Calculated properties

Calculations on Na2Hg3F12 (C2/m) with DFT-r2SCAN yield a density ρ of 5.61 g/cm3, a formation energy ΔE_cp relative to the most competing phases of 32 meV per atom and a cohesive energy of 2.43 eV atom⁻¹.
Calculations on RbYS2 (R-3m) with DFT-PBE yield a formation enthalpy of -1.89 eV atom⁻¹.
Calculations on BiOI (P4/nmm) with DFT-PBE yield a density ρ of 6.93 g/cm3, a formation energy ΔE_cp relative to the most competing phases of -28 meV per atom and a cohesive energy of 3.28 eV atom⁻¹. When BiOI (P4/nmm) is measured, the density is 7.92 g/cm³ (tetragonal, 298 K).
With DFT-HSE06, we obtain for MgAl2S4 (Fd-3m) a volume of 18.8 Å³ per atom. Experimentally, MgAl2S4 (Pnma) has a volume of 19.10 Å³/atom (diffraction).
With r2SCAN+rVV10, we obtain for Ti2Tm2O5Te2 (I4/mmm, #139) a modulus of elasticity in shear of 35 GPa and an E-modulus of 88 GPa.
With DFT-r2SCAN, we obtain for GaInBaH2 (P3m1, #156) a volume of 19.4 Å³ per atom.
With DFT-r2SCAN, we obtain for FeCs2O3 (C2/c, #15) a max. atomic moment of 2.90 Bohr magnetons, a magnetization of 0.00 T and a min(E_non-FM) − E_FM of -103 meV per magnetic atom.
With DFT-PBE, we obtain for MnTaSi (P-62m, #189) a volume of 13.8 Å³ per atom.
With DFT-r2SCAN, we obtain for CaNiAsH (P4/nmm) a density ρ of 4.83 g/cm3, a formation energy ΔE_cp relative to the most competing phases of -3 meV per atom, a cohesive energy of 3.72 eV atom⁻¹ and a total DOS at the Fermi energy of 0.44 per eV per atom.
Calculations on Mg3Au2Hg (P4/mmm) with DFT-r2SCAN yield a calculated VBM–CBM gap of 0.00 eV.
With DFT-r2SCAN, we obtain for SnGaCa (P6_3/mmc, #194) a density ρ of 4.95 g/cm3, a formation energy ΔE_cp relative to the most competing phases of -21 meV per atom, a cohesive energy of 3.32 eV atom⁻¹ and a total DOS at the Fermi energy of 0.10 per eV per atom.
With DD-r2SCANH with spin-orbit coupling, we obtain for BiSBr (Pnma, #62) an excess of the smallest direct bandgap over the fundamental bandgap at the DD-r2SCANH level of 0.05 eV.
With DFT-r2SCAN, we obtain for HgNa2Cl4 (Imma, #74) a formation enthalpy of -1.52 eV atom⁻¹.
With HSE06 under pressure (with r2SCAN's cells and pressures), we obtain for CuLiO (I4/mmm, #139) a HSE06 hydrostatic gap deformation potential ∂E_g/∂ln V of 2.37 eV and a volume deformation potential a_V of the smallest direct HSE06 gap of 1.51 eV.
With DFT-r2SCAN, we obtain for OsMgSi(101) (Pnma, #62) a surface energy of 1.54 J/m².
With DFT-r2SCAN, we obtain for W4TaGe4 (I4/m, #87) a B_0 of 169 GPa.
Calculations on CrRb3I5Cl (Amm2, #38) with r2SCAN+rVV10 yield a magnetic moment per atom of 0.00 μB/atom.
Calculations on BaAs2F12 (P-4m2, #115) with DD-r2SCANH with spin-orbit coupling yield an excess of the smallest direct bandgap over the fundamental bandgap at the DD-r2SCANH level of 0.00 eV.
With DFT-r2SCAN, we obtain for Ni3Mg2O5 (C2/m, #12) a max. atomic moment of 1.60 Bohr magnetons, a magnetization of 0.00 T and a min(E_non-FM) − E_FM of -97.6 meV per magnetic atom.
With DFT-r2SCAN, we obtain for In2YbS4 (Cccm, #66) a B_0 of 43 GPa.
With r2SCAN+rVV10, we obtain for Cu2HgSnTe4 (I-42m) a B_0 of 52 GPa.
With DFT-r2SCAN, we obtain for OsNaRb2O6 (Cc, #9) (remark: the magnetic order is undecided) a magnetic moment per atom of 0.10 μB/atom.
Calculations on UPa2Ge (P4/mmm, #123) with DFT-r2SCAN yield a max. atomic moment of 1.37 Bohr magnetons, a magnetization of 0.00 T, an unsigned degree of spin polarisation at E_F of 0.0 % and a min(E_non-FM) − E_FM of -74 meV per magnetic atom.
With DFT-r2SCAN, we obtain for ScMnO3 (R3, #146) a formation enthalpy of -2.92 eV atom⁻¹.